## β-dimolybdenum nitride
DFT-LDA results
density of states within about 0.2 eV of the Fermi level: 0.678 states/eV per atom

## diplatinum silicide [P6̄2m], biaxially strained by -1.5% in the (0001) plane
rev-vdW-DF2 results
density of states within about 0.2 eV of the Fermi level: 0.216 states/eV per atom

## alpha-tin
PBE+D3 results
density of states within about 0.2 eV of the Fermi level: 0.075 states/eV per atom

## CrH₂Sc [Pmmm], +2% uniaxial strain parallel to [001]
DFT (PBE) results
density of states within about 0.2 eV of the Fermi level: 0.430 states/eV per atom
mean Fermi velocity: 3.165 10⁵ m/s
spin polarisation near the Fermi level: -10.44 %
largest spin moment on one atom: 1.798 μB

## NbRe₃ [Cmmm]
WC results
density of states within about 0.2 eV of the Fermi level: 0.975 states/eV per atom
mean Fermi velocity: 5.192 10⁵ m/s

## Mn3Si [Pm-3m], on the lattice of Ni3Si
LAK results
density of states within about 0.2 eV of the Fermi level: 0.774 states/eV per atom
spin polarisation near the Fermi level: -45.69 %
largest spin moment on one atom: 2.348 μB
measured: unstrained Mn3Si (Fm-3m): ordered moment 1.72 μB (single crystal, for Mn, single-crystal neutron diffraction)

## Hf3TiGe4 [Cmmm]
DFT (PBE) results
density of states within about 0.2 eV of the Fermi level: 0.273 states/eV per atom

## HfN [P63/mmc], -3% biaxial strain in the (0001) plane
DFT (PBEsol) results
remark: doubtful: the k-mesh, or the interpolation on it, may be too coarse
density of states within about 0.2 eV of the Fermi level: 0.279 states/eV per atom
mean Fermi velocity: 5.528 10⁵ m/s

## PbSiTaZr [Pmmm], at p = 12 GPa
revTPSS results
density of states within about 0.2 eV of the Fermi level: 0.493 states/eV per atom

## BaMo₂O₆Sr [Fm3̄m]
r2SCAN+rVV10 results
density of states within about 0.2 eV of the Fermi level: 0.346 states/eV per atom

## Si4GeSn3 [Cmm2], +1.6% biaxial strain in the (001) plane
DFT (PBEsol) results
density of states within about 0.2 eV of the Fermi level: 0.034 states/eV per atom
energy relative to the unstrained cell: 4.063 meV/atom
mean in-plane stress, positive in tension: 1.655 GPa

## Al₄Ba [I4/mmm], -1.5% uniaxial strain parallel to [001]
LAK results
density of states within about 0.2 eV of the Fermi level: 0.253 states/eV per atom

## AlNW₂ [P6₃/mmc], biaxially strained by -3% in the (112̄0) plane
r2SCAN meta-GGA results
density of states within about 0.2 eV of the Fermi level: 0.460 states/eV per atom

## C₄MoSi₃ [P3m1], +2.25% shear, axes [112̄0] and [11̄00]
r2SCAN meta-GGA results
density of states within about 0.2 eV of the Fermi level: 0.232 states/eV per atom
energy relative to the unstrained cell: 2.118 meV/atom
shear stress: 2.924 GPa

## CdLi₃ [Fm3̄m]
vdW-DF2 results
density of states within about 0.2 eV of the Fermi level: 0.461 states/eV per atom
mean Fermi velocity: 7.644 10⁵ m/s
shear modulus (Hill average): 7.58 GPa
Young's modulus (Hill average): 20.70 GPa
elastic constant C11: 26.40 GPa
elastic constant C12: 25.37 GPa

## SbSe₄V [P6̄m2]
SCAN results
density of states within about 0.2 eV of the Fermi level: 0.312 states/eV per atom
spin polarisation near the Fermi level: 21.34 %
largest spin moment on one atom: 1.223 μB